First-principles data

1T-TiSe2 (at a pressure of 1.5 GPa) was studied in PBE+D3(BJ), where its volume equals 19.9 Å³/atom. Experiment gives TiSe2 (P-3m1) at ambient pressure a volume of 21.80 Å³/atom (diffraction).

ZnAuNiPd (space group P4/nmm) was studied in GGA-PBEsol, where its volume equals 13.7 Å³/atom.

PbHfMoO6 (space group F-43m) (on the lattice of BaHfMoO6) was studied in PBE0@PBE, where its computed smallest direct gap equals 3.700 eV.

Hf3N4 (space group I-43d) was studied in GGA-PBEsol (remark: doubtful), where its computed band gap equals 1.75 eV. Measurements on Hf3N4 (cubic (c-Hf3N4), I-43d) find a band gap of 1.8 eV.

ordered Ba0.5Sr0.5ZrSe3 (space group P-6m2) (in the unit cell of BaSrZr2S6) was studied in PBE+rVV10L, where its density of states within about 0.2 eV of the Fermi level equals 0.263 states/eV per atom.

AgInO (space group Cmme) was studied in LDA, where its volume equals 17.1 Å³/atom.

Within GGA-PBEsol, Ga2InScO6 (space group R3) (R3 configuration, 38% heteroatomic pairs) is found to have a density of 6.021 g/cm³, a mean distance to the nearest neighbour of 1.975 Å, a lattice constant a of 5.203 Å and a lattice constant c of 27.89 Å.

Nb2TaN3 (space group P-3m1) was studied in LAK, where its density of states within about 0.2 eV of the Fermi level equals 0.436 states/eV per atom.